DFT results

LiInTe2 (P3m1, trigonal) was studied in PET-OMat-S (machine-learned potential), where its volume equals 30.7 Å3/atom. Ti2HfC3 (Immm, orthorhombic) was studied in DFT (r2SCAN), where its volume equals 11.0 Å3/atom. Ca2HgO3 (R-3m, rhombohedral) was studied in DFT (PBEsol), where its volume equals 15.6 Å3/atom. LiGeP (R3m, rhombohedral) was studied in DFT (PBEsol), where its volume equals 18.4 Å3/atom. CaMgC3 (Pmn2_1, orthorhombic) was studied in DFT (r2SCAN), where its volume equals 14.6 Å3/atom. MnFe2S4 (C2/m, monoclinic) was studied in DFT (r2SCAN) (remark: doubtful: it relaxed to a cell whose proportions differ from the given one's by over 8%), where its volume equals 15.6 Å3/atom. Within PET-MAD-S 1.6 (machine-learned potential), HgZn3Se3Te (P3m1, trigonal) is found to have a volume of 25.9 Å3/atom. MgTi2Rh (P4mm) (at 6 GPa) was studied in DFT (PBEsol), where its volume equals 15.4 Å3/atom. BaCdOSe (P6_3mc, hexagonal) (-0.75% biaxial strain in the (0001) plane) was studied in DFT (r2SCAN), where its volume equals 25.3 Å3/atom. Within DFT (PBEsol), Mn2AlB2 MAB phase (Cmmm, orthorhombic) is found to have a volume of 8.8 Å3/atom. Experimentally, Mn2AlB2 (Cmmm) has a volume of 9.35 Å³/atom (diffraction). Within MACE-MPA-0 (machine-learned potential), MgTi (P-6m2, hexagonal) is found to have a volume of 19.5 Å3/atom. HgIn4As4O (R3m) was studied in DFT (r2SCAN), where its volume equals 26.4 Å3/atom. Within DFT (PBEsol), K2PdH6 (Fm-3m) is found to have a volume of 14.7 Å3/atom. Within rev-vdW-DF2, CaYB4 (P6/mmm, hexagonal) is found to have a volume of 12.1 Å3/atom. NaNO3 (R32) was studied in DFT (r2SCAN), where its volume equals 12.5 Å3/atom. As measured, NaNO3 (R-3c) has a volume of 12.48 Å³/atom (293 K, diffraction). Within HSE06+D3(BJ), SnGe5P6 (Cm, monoclinic) (at 1.5 GPa) is found to have a volume of 20.7 Å3/atom.